DFT results

Within mBJ, rhombohedral perovskite KNbO$_{3}$ is found to have a theoretical band gap of 3.2 eV. Within HSE06, Cs2NbSbO6 (Fm-3m) is found to have a theoretical band gap of 2.7 eV. A two-dimensional crystal of CdCl$_{2}$ (R$\bar{3}$m, #166) (2 layers) was studied in HSE06, where its theoretical band gap equals 5.2 eV. Experimentally, bulk CdCl2 (R-3m) has a band gap of 6.4 eV (single crystal, near-normal-incidence reflectance). Within r2SCAN0, YInScAlN$_{4}$ (P2/m, #10) is found to have a theoretical band gap of 3.7 eV. Within PBE, a Sc$_{2}$AlN$_{3}$(110) slab (I4/mmm, #139) (6.6 Å film) is found to have a theoretical band gap of 0.9 eV. a ReSTe(001) slab (F$\bar{4}$3m, #216) (5.1 Å film) was studied in HSE06, where its theoretical band gap equals 0.0 eV. Within PBE, a TaWSi$_{4}$(010) slab (Cmmm, #65) (12.0 Å film) is found to have a theoretical band gap of 0.0 eV. a PtIrGeSi(100) slab (Pmn2$_{1}$, #31) (3.6 Å film) was studied in PBEsol, where its theoretical band gap equals 0.0 eV. A two-dimensional crystal of ordered Zr$_{0.5}$Ti$_{0.5}$SeTe (Pm, #6) (3 layers) was studied in LDA, where its theoretical band gap equals 0.0 eV. Within LDA, a CsBrF(110) slab (I4/mmm, #139) (6.1 Å film) is found to have a theoretical band gap of 2.6 eV. A two-dimensional crystal of 4H-SnS$_{2}$ (3 layers) was studied in HSE06@PBE, where its theoretical band gap equals 2.1 eV. Experiment gives bulk SnS2 (4-layer polytype, P63mc) a band gap of 2.22 eV (optical absorption). a WCu$_{5}$(10$\bar{1}$0) slab (P6$_{3}$22, #182) (11.6 Å film) was studied in PBE, where its theoretical band gap equals 0.0 eV. a PbSnSe$_{2}$(11$\bar{2}$0) slab (R$\bar{3}$m, #166) (8.5 Å film) was studied in PBE, where its theoretical band gap equals 0.8 eV. Within HSE06@PBE, the (110) surface of zinc-blende ZnSe (F-43m) (10.0 Å film) is found to have a theoretical band gap of 2.8 eV. In experiments on bulk ZnSe (F-43m), the band gap is 2.8 eV (bulk). Within HSE06@PBE, CdTeMoO$_{6}$ (P$\bar{4}$2$_{1}$m, #113) is found to have a theoretical band gap of 4.5 eV. In experiments on CdTeMoO6 (P-421m), the band gap is 3.59 eV (tetragonal). Within HSE06@PBE, a (0001) film of SiO2 (about 7 Å thick, with Se for the outermost O) is found to have a theoretical band gap of 3.5 eV.